Computed values

PBEsol predicts that Pb2LaNbO6 [I4/m] (remark: without LO-TO splitting) has a highest Γ-point phonon frequency of 761 cm⁻¹.

PET-MAD-S 1.6 (machine-learned potential) predicts that the palladium platinum telluride Pd₃PtTe₄ [C2/m] has a S-wave velocity of the polycrystalline material of 1.099 km/s and a θD from the mean sound velocity of 132.9 K.

HSE06 gives SrCaPd2Au8 [Imm2] a density of electronic states g(E) within roughly 0.4 eV on either side of the Fermi level of 0.234 states/eV per atom and an energy of mixing ΔE_mix (reference states: SrPdAu₄ and CaPdAu₄, both in space group P6̄m2) of -1.155 meV per atom.

LAK gives ZrHfSeTe₃ [Cm] a density of electronic states g(E) within roughly 0.4 eV on either side of the Fermi level of 0.163 states/eV per atom.

HSE06 gives stannite-type SnHgCu₂Te₄ (+1.5% shear, axes [110] and [001]) a computed band-gap energy of 0.35 eV.

PBEsol gives Zn₂Al₇ intermetallic [P3̄1m] a B0 of 82 GPa.

r2SCAN+SOC gives Ti2HfMo2 [R-3m] a formation energy from the elements of -0.10 eV atom⁻¹.

LDA predicts that YMgSiGe₂ [P3m1] (using the MgYGaGe₂ cell parameters) has a density of electronic states g(E) within roughly 0.2 eV on either side of the Fermi level of 0.454 states/eV per atom.

vdW-DF3-opt2 gives K2HfWO6 [Fm-3m] a V/N of 12.9 Å3/atom.

r²SCAN predicts that Rb2VBr4I2 [C2/m] (remark: without LO-TO splitting) has a highest Γ-point phonon frequency of 255 cm⁻¹.

PBEsol gives ScPt2In [I-4m2] a V/N of 17.0 Å3/atom.

HISS predicts that Li₂KSbS₄ [I4̄2m] (+3% shear, axes [110] and [001]) has a computed band-gap energy of 3.77 eV.

PBEsol predicts that PbGeTe₄ [I422] has a V/N of 29.7 Å3/atom.

LDA predicts that wurtzite gallium monophosphide [P6₃mc] (under biaxial strain of +1.5% in the (112̄0) plane) has a V/N of 20.1 Å3/atom. As measured, unstrained GaP (F-43m) has a volume of 20.24 Å³/atom (diffraction).

r²SCAN predicts that AlIn₃SbAs₃ [Pm] has a V/N of 28.5 Å3/atom.

PBEsol predicts that the lanthanum cobalt nickel phosphide LaCoNiP₂ [I4̄m2] has a B0 of 116 GPa.